{"compound": "Sr2TiPbO6", "space_group": "Fm-3m", "system": "cell parameters taken from Ba2TiPbO6", "method": "hybrid DFT (HSE06)", "computed smallest direct gap [eV]": 2.934}
{"compound": "B20 FeSi", "system": "ε = -3% along [001], all other strain components zero", "method": "GW (G₀W₀@PBE)", "remark": "doubtful: the step to a band edge, which was taken from another method's bands, may not hold here", "computed smallest direct gap [eV]": 0.165, "observed": "unstrained FeSi (cubic FeSi (B20), P213): smallest direct gap 0.07 eV (single crystal, 7 K, spectroscopic ellipsometry)"}